[r2SCAN+rVV10] BaPbS2 in R-3m: maximum eigenvalue of the hole effective-mass tensor = 0.78 m_e, energy separation to the next band at the valence band maximum = 0.78 eV, minimum splitting between the top two valence bands near the VBM = 0.67 eV, splitting between the spin-up and spin-down valence band maxima = 0.00 eV
[r²SCAN] Rh3Zn4 in R-3: shear modulus = 67 GPa, Young's modulus E = 179 GPa
[r²SCAN] Mn3MoN4 in P-43m: heat of formation = -0.59 eV/atom
[r2SCANh] LiMg5Nb5O17(SO4) in P1, without spin polarization: V/N = 13.1 Å³/atom
[r2SCAN+rVV10 with independent particles and HSE06's gap, at long wavelengths] Na4Ag2MnCl8 in I4/mmm, gap: HSE06, wavelength: 589, thickness: 500: static refractive index in the independent-particle approximation = 1.75, long-wavelength birefringence in the independent-particle approximation = 0.004
[r2SCAN+rVV10] RbThSnP3 in Cmcm: bulk modulus B0 = 28 GPa
[r²SCAN] Mg5Pd6Si in Cmmm: shear modulus = 32 GPa, Young's modulus E = 87 GPa
[r²SCAN] Nb2MoSb in P4_2/mmc: V/N = 17.7 Å³/atom
[r2SCAN+rVV10] Li2HgS2 in C2/m: density = 4.73 g/cm³, energy relative to competing phases = 24 meV per atom, cohesion energy = 3.01 eV/atom
[G0W0 with spin-orbit coupling] TaS2Cl2 in Fddd: theoretical bandgap energy = 2.82 eV
[HSE] Co4B6O13 in I-43m: V/N = 9.1 Å³/atom; vs expt.: volume 9.11 Å³/atom (diffraction)
[r²SCAN] Li2CdSiO4 in I-42m: V/N = 10.7 Å³/atom; vs expt.: Li2CdSiO4 (Pnma): volume 11.11 Å³/atom (diffraction)
[r2SCAN+rVV10] Cs2S6O19 in P-1: bulk modulus B0 = 15 GPa
[r2SCANh] TlReO3 in C2/c: magnetic moment = 0.00 μ_B/atom
[r²SCAN] La12CrMo11N36 in P1: heat of formation = -1.09 eV/atom
[r²SCAN] Sr21B6N20 in P2, neutral nitrogen vacancy: total magnetic moment change ΔM upon vacancy formation = 1 μB
[HSE] Be8BCl3F16 in P6/m: theoretical bandgap energy = 6.35 eV
[r2SCANh] AgRhO3 in P-1: heat of formation = -0.50 eV/atom
[HSE] BaB2Se6 in Cmce: theoretical Eg^dir = 2.64 eV
[r²SCAN] W17Re12 in I-43m: magnetic moment = 0.00 μ_B/atom
[r²SCAN] Nd2Rh2Al in Immm: heat of formation = -0.83 eV/atom
[r²SCAN] VBO4 in I4_1/amd: bulk modulus B0 = 280 GPa
[r²SCAN] Zr2SnC MAX phase, (10-11) face: surface formation energy = 1.76 J/m^2
[r²SCAN] Ca3Nb4O12F2 in C2/c, (010) face: surface formation energy = 0.93 J/m^2
[r²SCAN] KLaNb4O12 in Pmn2_1: V/N = 13.3 Å³/atom
[r²SCAN] LuHf2Pt3SnGeBi in C2221: V/N = 21.5 Å³/atom
[r2SCAN+U] σ-Ni2P2O7: density = 4.23 g/cm³, energy relative to competing phases = -12 meV per atom; vs expt.: Ni2P2O7 (β, C2/m): density 4.1698 g/cm³ (single crystal, 853 K, X-ray density, high-temperature Weissenberg X-ray)
[HSE06+D3] ScAlTe3 in Cmc21: heat of formation = -0.96 eV/atom
[the study of doping limits (r2SCAN, against HSE06's band edges)] RbK3Cu4Se4 in P-3m1: p-type pinning energy relative to the VBM = -1.28 eV, EC − EF at the n-type doping limit = 0.83 eV
[r²SCAN] TiFeSb in P4/nmm: V/N = 17.8 Å³/atom
[r²SCAN] BaNb2MoO6 in Cmcm: magnetic moment = 0.00 μ_B/atom
[r²SCAN] Sc3ZrN in Pm-3m, (111) face: surface formation energy = 1.42 J/m^2